1. tetragonal ZrO2, +1.5% shear strain between [100] and [001]: hybrid DFT (HSE06) mean nearest-neighbour distance 2.071 Å, shortest Zr–X distance (X in the first shell) 2.070 Å, d_max from Zr to its first coordination shell 2.075 Å
2. GdBi2O4Cl (P4/mmm), -2% biaxial strain in the (001) plane: DFT-PBEsol lattice parameter a 3.790 Å, unit-cell edge length c 9.011 Å, density 8.656 g/cm3, mean nearest-neighbour distance 2.367 Å, shortest Bi–X distance (X in the first shell) 2.210 Å, d_max from Bi to its first coordination shell 2.210 Å; vs measured: unstrained GdBi2O4Cl (P4/mmm): a = 3.876, c = 8.922 Å (powder, diffraction)
3. intermetallic FePt3 (I4/mmm): PBEsol+DMFT largest long-lived d-shell local moment in the paramagnetic state 2.754 Bohr magnetons, maximum equal-time d-shell moment 2.935 Bohr magnetons
4. tetragonal YC2 (I4/mmm), -1% uniaxial strain along [110]: PBEsol+SOC volume per atom 13 Å3/atom; vs measured: unstrained YC2 (I4/mmm): volume = 13.95 Å³/atom (diffraction)
5. NaTbO2 (sodium terbium oxide) (C2/m), P2/m order with 50% unlike pairs: DFT-PBEsol highest spin magnetic moment among all atomic sites 5.798 Bohr magnetons, relative energy vs. R-3m ordering 0.002 meV per atom
6. MgPb3Sn2Te6 (P3m1): PET-OMat-S (machine-learned potential) ΔE_f -0.4 eV per atom
7. Ca4Hf3O10 (calcium hafnium oxide) (I4/mmm): hybrid DFT (HSE06) volume per atom 14 Å3/atom
8. CuAgSiSSe2 (P21): PET-MAD-S 1.6+D3(BJ) (machine-learned potential) ΔE_f -0.4 eV per atom